MACE-MPA-0 (machine-learned potential) predicts that KF [Fm-3m] (+2.4% biaxial strain in the (001) plane) has a volume per atom of 20.7 Å^3/atom. In the lab, unstrained KF (Fm-3m) shows a volume of 19.11 Å³/atom (diffraction). RPBE gives Ta2Nb2C2TeS [#25] (+2% [010] uniaxial strain) a volume per atom of 15.5 Å^3/atom. SevenNet-l3i5 (machine-learned potential) gives ScNbO4 [#115] a volume per atom of 10.9 Å^3/atom. PET-OMat-S+D3(BJ) (machine-learned potential) predicts that BaNCSCl [#11] has a volume per atom of 23.2 Å^3/atom. Experimentally, it has a volume of 23.32 Å³/atom (diffraction). PBEsol predicts that Ga8P5Bi2Sb [#160] has a volume per atom of 23.8 Å^3/atom. rigid-ion Morse (force field) gives AlSc3O6 [#146] (+3% [0001] uniaxial strain) a volume per atom of 11.0 Å^3/atom. PBE predicts that HgCdSe2 [#156] (under an applied pressure of 1 GPa) has a volume per atom of 29.6 Å^3/atom. LDA gives HfSiC2 [#8] ((001) plane strained biaxially by -2%) a volume per atom of 11.4 Å^3/atom. PBE gives RuNiAl2 [#123] (under an applied pressure of 6 GPa) a volume per atom of 12.5 Å^3/atom. PBEsol predicts that PbZnTe2 [#156] has a volume per atom of 35.0 Å^3/atom. AM05 predicts that BiRuSc2O6 [R3] has a volume per atom of 12.5 Å^3/atom. PET-MAD-S 1.6 (machine-learned potential) predicts that HfSnO4 [#51] ((100) plane strained biaxially by -4.5%) has a volume per atom of 19.2 Å^3/atom.